Simulation summary

- HfVO4 (I-4m2), treated as non-magnetic: DFT-PBEsol a-axis lattice constant 3.845 Å, lattice parameter c 9.884 Å, volumetric mass density 6.670 g/cm³, mean nearest-neighbour distance 1.942 Å
- InBAsSb (Pmm2), -0.5% biaxial strain in the (001) plane: DFT-PBEsol a-axis lattice constant 3.411 Å, b-axis length 4.027 Å, lattice parameter c 6.455 Å, volumetric mass density 6.035 g/cm³, mean nearest-neighbour distance 2.276 Å, shortest bond length from B to its first coordination sphere 2.060 Å
- SiO2 (P6322): DFT-PBEsol a-axis lattice constant 5.056 Å, lattice parameter c 8.650 Å, volumetric mass density 2.084 g/cm³, mean nearest-neighbour distance 1.624 Å, shortest distance between silicon and a neighbouring atom 1.618 Å [expt.: a = 5.01 Å (β-tridymite (intermediate)); SiO2 (phase not stated): density 2.66 g/cm³ (298 K)]
- NbMoS2Se2 (P3m1), -2.4% isotropic strain within the (0001) plane: PBE+D3(BJ) a-axis lattice constant 3.208 Å, lattice parameter c 12.42 Å, volumetric mass density 6.167 g/cm³, mean nearest-neighbour distance 2.460 Å, shortest bond length from Se to its first coordination sphere 2.525 Å, maximum first-shell Se–neighbour separation r_max 2.572 Å
- tetragonal ZnV2O4: DFT-PBE a-axis lattice constant 5.913 Å, lattice parameter c 8.535 Å, volumetric mass density 5.146 g/cm³, mean nearest-neighbour distance 1.982 Å, shortest bond length from V to its first coordination sphere 2.015 Å, maximum first-shell V–neighbour separation r_max 2.044 Å [expt.: a = 5.953, c = 8.374 Å (1.8 K, neutron powder diffraction); ZnV2O4 (spinel, Fd-3m): density 5.16 g/cm³ (X-ray density)]
- TaWS2Se2 (P3m1): PBE+D3(BJ) a-axis lattice constant 3.288 Å, lattice parameter c 12.34 Å, volumetric mass density 8.431 g/cm³, mean nearest-neighbour distance 2.480 Å, shortest bond length from S to its first coordination sphere 2.426 Å, maximum first-shell S–neighbour separation r_max 2.452 Å
- InGaSe2 (R3m): PBE+D3(BJ) a-axis lattice constant 3.894 Å, lattice parameter c 24.34 Å, volumetric mass density 5.339 g/cm³, mean nearest-neighbour distance 2.570 Å, shortest bond length from Ga to its first coordination sphere 2.517 Å, maximum first-shell Ga–neighbour separation r_max 2.616 Å
- InAl3As4 (Pm), at 0.5 gigapascals: DFT-PBEsol a-axis lattice constant 6.687 Å, b-axis length 4.066 Å, lattice parameter c 7.043 Å, volumetric mass density 4.296 g/cm³, mean nearest-neighbour distance 2.468 Å, average As-site bond length (4 nearest neighbors) 2.498 Å
- Ni8Ge3Si (Pmm2), -0.75% strain applied along the [010] axis: DFT (r2SCAN) a-axis lattice constant 3.962 Å, b-axis length 4.973 Å, lattice parameter c 6.855 Å, volumetric mass density 8.796 g/cm³, mean nearest-neighbour distance 2.339 Å, shortest bond length from Ge to its first coordination sphere 2.278 Å
- A15 Mo3Ga, at 4.5 gigapascals: DFT-PBE a-axis lattice constant 4.933 Å, volumetric mass density 9.893 g/cm³, mean nearest-neighbour distance 2.539 Å, shortest bond length from Ga to its first coordination sphere 2.758 Å, maximum first-shell Ga–neighbour separation r_max 2.758 Å, relative volume change -1.888 % [expt.: Mo3Ga (A15, Pm-3n) at ambient pressure: a = 4.94 Å]
- InGaAlP3 (P3m1), -1.5% strain applied along the [1-100] axis: DFT-PBE a-axis lattice constant 3.958 Å, lattice parameter c 9.834 Å, volumetric mass density 3.751 g/cm³, mean nearest-neighbour distance 2.403 Å, shortest bond length from P to its first coordination sphere 2.373 Å, maximum first-shell P–neighbour separation r_max 2.575 Å
- Ru5Rh (C2/m), +0.8% biaxial strain in the (001) plane: DFT (r2SCAN) a-axis lattice constant 14.05 Å, b-axis length 2.702 Å, lattice parameter c 4.633 Å, volumetric mass density 12.20 g/cm³, mean nearest-neighbour distance 2.657 Å, shortest bond length from Rh to its first coordination sphere 2.682 Å
- Zn6SeS2Te3 (P31m): DFT-PBEsol a-axis lattice constant 7.045 Å, lattice parameter c 6.690 Å, volumetric mass density 5.302 g/cm³, mean nearest-neighbour distance 2.418 Å, shortest bond length from Zn to its first coordination sphere 2.316 Å, maximum first-shell Zn–neighbour separation r_max 2.629 Å
- NaVO2 (C2/m), -1% isotropic strain within the (001) plane: DFT-PBEsol a-axis lattice constant 5.023 Å, b-axis length 2.877 Å, lattice parameter c 5.725 Å, volumetric mass density 4.456 g/cm³, mean nearest-neighbour distance 2.079 Å, shortest bond length from O to its first coordination sphere 2.002 Å [expt.: NaVO2 (C2/m): a = 5.176, b = 3.008, c = 5.634 Å (powder, 91.5 K, diffraction, on the paper's own axes)]
- Ga2AsBr (R3m), +0.5% isotropic strain within the (0001) plane: rev-vdW-DF2 a-axis lattice constant 4.065 Å, lattice parameter c 23.86 Å, volumetric mass density 4.294 g/cm³, mean nearest-neighbour distance 2.568 Å, shortest bond length from Br to its first coordination sphere 2.761 Å, maximum first-shell Br–neighbour separation r_max 2.761 Å
- Mg4CuSe5 (I4/mmm), +0.75% isotropic strain within the (001) plane: DFT-PBEsol a-axis lattice constant 3.831 Å, lattice parameter c 26.75 Å, volumetric mass density 4.699 g/cm³, mean nearest-neighbour distance 2.636 Å, shortest bond length from Cu to its first coordination sphere 2.552 Å, maximum first-shell Cu–neighbour separation r_max 2.709 Å